Calculated properties

* CaPbTi2O6 [Amm2], neutral Ti vacancy, 30-atom cell: HISS calculated maximum gap around the Fermi energy 2.193 eV, calculated energy gap between occupied and unoccupied states 2.193 eV
* SrRh4Ga6 [#187], neutral interstitial gallium, 33-atom cell, from the pure elements: HSE (remark: doubtful: it includes the strain energy of another functional's geometry) E_form 1.97 eV
* Ca2CrTaO6 [C2/m], Ti substituting for Cr, 1 in 4: r²SCAN (remark: not the ground state) lattice constant a 9.455 Å, lattice constant b 5.483 Å, c-axis length 5.498 Å, average bond length at the dopant site (6 nearest neighbors) 2.003 Å, lattice volume change on a per-atom basis 0.799 %
* Cs2Rb2TeSe [#74]: HSE calculated Eg 2.61 eV
* Ba2Rh(11-20) [#164], 8.8 Å film: r²SCAN calculated Eg 0.00 eV
* Zr3SnO8 [#121]: LDA (remark: doubtful: it includes the strain energy of another functional's geometry) formation energy from the elements -3.35 eV/atom
* Rh2Zn4GeSi(11-20) [#187], 6.1 Å film: r²SCAN (remark: doubtful: the cells may differ in a second way, such as a distortion that only some of them made, so their differences needn't come from the stated change) surface energy σ 1.38 J/m²
* VFeGa [#107]: r²SCAN calculated Eg 0.00 eV
* V2WMoS8 [#187], neutral interstitial tungsten, 36-atom cell, from the pure elements: SevenNet-0 (machine-learned potential) (remark: doubtful: it includes the strain energy of another functional's geometry) E_form 1.42 eV
* Ga7P3As4 [#146]: vdW-DF2 calculated maximum gap around the Fermi energy 0.923 eV, calculated energy gap between occupied and unoccupied states 0.923 eV
* PdAuSnSb(11-20) [#156], 6.3 Å film: r²SCAN+SOC (remark: doubtful: it includes the strain energy of another functional's geometry) surface energy σ 0.80 J/m²
* Ga6Ge5 [#167], tin substitutional on gallium, 1 in 36: LDA (remark: doubtful: it includes the strain energy of another functional's geometry) substitutional energy 0.66 eV
* Mg6InBi5 [#2]: r²SCAN electronic DOS in a window of about ±0.4 eV centered on the Fermi energy 0.342 states/eV per atom
* CsCaInBr6 [P312], (11-20) surface, 14.4 Å film: GGA-PBEsol surface energy σ 0.14 J/m²
* NiAs-type PtSn [#194], cobalt substitutional on tin, 1 in 16: MS0 (remark: doubtful: it includes the strain energy of another functional's geometry) substitutional energy 1.71 eV
* Pt2NiCu3, (001) film, about 11 Å thick (on the ordered crystal's own axes), with Fe for the outermost Cu: GGA-PBEsol mean NN distance 2.545 Å, thickness between the outermost atoms 9.092 Å, distance from a substituted site to the nearest host atom in the film 2.529 Å
* Ca8Zn6CdIn [#65]: PET-MAD-S 1.6 (machine-learned potential) formation energy from the elements -0.30 eV/atom
* Pd5Au [P4/mmm]: GGA-PBEsol V/N 15.0 Å^3/atom
* CsK2Au2 [#36]: r²SCAN formation energy from the elements -0.27 eV/atom
* La6ZnBi2 [#189]: HISS electronic DOS in a window of about ±0.2 eV centered on the Fermi energy 1.099 states/eV per atom
* RhNiCu2(010) [#12], 5.1 Å film: BLYP (remark: doubtful: it includes the strain energy of another functional's geometry) surface energy σ 1.62 J/m²
* Mg4La2AuAg [#38], tin substitutional on magnesium (next to 2 Ag, 1 Au, 5 La and 4 Mg), 1 in 16: AM05 (remark: doubtful: it includes the strain energy of another functional's geometry) substitutional energy -0.71 eV
* Ba2Au4Sn3Sb [#21], lithium substitutional on gold (site 1 of 3), 1 in 12: GGA-PBEsol electronic DOS in a window of about ±0.4 eV centered on the Fermi energy 0.444 states/eV per atom
* Zr4CuSe4S4 [F-43m], (001) surface, 5.2 Å film: GGA-PBEsol electronic DOS in a window of about ±0.2 eV centered on the Fermi energy 0.465 states/eV per atom
* Ga3Al2PAs4 [P1], neutral Al-on-As antisite (site 4 of 4), 30-atom cell, from the pure elements: LDA (remark: doubtful: it includes the strain energy of another functional's geometry) E_form 2.42 eV
* LiCrSe2, film, in (11-20) orientation,, about 7 Å thick ({110} on the underlying cubic axes): GGA-PBEsol net magnetization 0.75 μ_B/atom
* ε-tantalum nitride [#189], chromium substitutional on tantalum (6-fold site), 16.7% Cr: GGA-PBEsol electronic DOS in a window of about ±0.4 eV centered on the Fermi energy 0.339 states/eV per atom, spin polarization near the Fermi level 47.50 %, net μ_spin per cell 1.022 μ_B, maximum spin magnetic moment on a single atom 1.052 μ_B
* Ni2SnSb, (010) film, about 10 Å thick (on the ordered crystal's own axes), with Au for the outermost Sn: HSE work function 4.80 eV
* beta-sodium azide(10-10), 5.3 Å film: rMS-RPBEl IP 3.99 eV
* beta-indium monoselenide: GGA-PBEsol calculated maximum gap around the Fermi energy 0.326 eV, calculated energy gap between occupied and unoccupied states 0.326 eV; vs measured: band gap = 1.27 eV (300 K, optical absorption)
* CoNi [#187]: GGA-PBEsol net magnetization 1.15 μ_B/atom; vs measured: Co0.5Ni0.5 (alloy, Fm-3m): saturation moment per atom = 1.14 μB
* Y3O4Cl [Cmcm], neutral O vacancy (site 1 of 3), 32-atom cell, from the pure elements: MACE-MPA-0 (machine-learned potential) E_form 6.26 eV